## CsRb6Na5O12 (space group Pmm2)
r2SCAN results
formation energy: -1.11 eV per atom

## ordered W0.5Mo0.5Al5 (space group P312), substitutional Ga on the Al site (Ga_Al) (site 5 of 5), substitution level 1/30
PBEsol results
density of states within about 0.4 eV of the Fermi level: 0.198 states/eV per atom

## lacunar spinel GaNb4Se8
LDA results
density of states within about 0.4 eV of the Fermi level: 0.493 states/eV per atom

## ordered Sn0.5Si0.5O2 (space group I4_1/amd), (110) slab, 9.3 Å thin film
PBE+D3(BJ) results
theoretical smallest direct gap: 1.732 eV

## SrCu2Ga (space group R-3m), (11-20) slab, 8.5 Å thin film
revPBE+D3(BJ) results
remark: doubtful: it includes the strain energy of another functional's geometry
surface energy: 1.42 J/m²

## m-hafnium oxide, (010) slab, 7.7 Å thin film
HSE06@PBE results
theoretical smallest direct gap: 3.365 eV
observed: bulk HfO2 (monoclinic, P21/c): smallest direct gap 5.61 eV (powder, 300 K, diffuse reflectance)

## Al2PSb (space group R3m), (11-20) surface, 10.3 Å film
PBE results
remark: doubtful: it includes the strain energy of another functional's geometry
surface energy: 0.58 J/m²

## In (indium) (space group Im-3m), (001) slab, 11.5 Å thin film
revPBE results
work function: 3.66 eV
observed: In (I4/mmm): work function 4.12 eV